Task: estimate the GGA-PBEsol result for a (11-20) slab of MoSiC₂ (R3m) (9.3-Å-thick slab).
Answer: work function 4.5 eV

Task: estimate the revPBE+D3(BJ) result for a (11-20) slab of InAlP₂ (R3m) (9.9-Å-thick slab) (remark: doubtful: it includes the strain energy of another functional's geometry).
Answer: surface energy 1.0 J/m2

Q: What does PBE+D3 give for a (001) slab of AgP₂ (P2₁/c) (18.1-Å-thick slab)?
A: The ionization potential is 5.3 eV.

Task: estimate the r²SCAN result for ZrNbB₄ (Pmmm).
Answer: density of states within about 0.4 eV of the Fermi level 0.249 states/eV per atom, highest zone-centre vibration of the computed cell 810.0 cm⁻¹ and energy of mixing from ZrB2 and NbB2 in the P6/mmm structure 4.061 meV/atom

Q: What does HSE06@PBE give for Ge₃Si (R3m)?
A: The calculated widest gap near the Fermi level is 0.894 eV and the calculated gap between filled and empty levels is 0.894 eV.

Task: estimate the GGA-PBE result for a (100) slab of rutile-type RuO₂ (4.5-Å-thick slab).
Answer: work function 5.4 eV
In experiments on RuO2 (P42/mnm), the work function is 5 eV (approximate, electrode).

Q: What does PET-OMAD-S (machine-learned potential) give for a neutral phosphorus vacancy defect (Vac_P) (site 6 of 6) in TaNbP₂ (Cm) (vs. pure elements, 36 atoms/cell)?
A: The formation energy is 4.3 eV.

Task: estimate the GGA-PBEsol result for a (110) slab of chalcopyrite CdGeP₂ (I-42d) (10.1-Å-thick slab).
Answer: ionization potential 5.4 eV

Q: What does RPBE+D3 give for a sheet of CdZnCl4 (C2/m) (1 layer)?
A: The electron affinity is 3.5 eV.

Task: estimate the AM05 result for platinum at the zinc position (Pt_Zn) in Zn₂C (Pnnm) (site fraction 1/16) (remark: doubtful: it includes the strain energy of another functional's geometry).
Answer: substitution energy 0.3 eV

Q: What does HSEsol give for a (110) slab of ZB InP (10.4-Å-thick slab)?
A: The electron affinity is 4.1 eV.
Experiment gives it an electron affinity of 4.4 eV ((110) face, derived from the photoelectric threshold).

Q: What does GGA-PBEsol give for Au₃Ag₂Cu₇ (P-4m2) (remark: doubtful)?
A: The density of states within about 0.4 eV of the Fermi level is 0.248 states/eV per atom.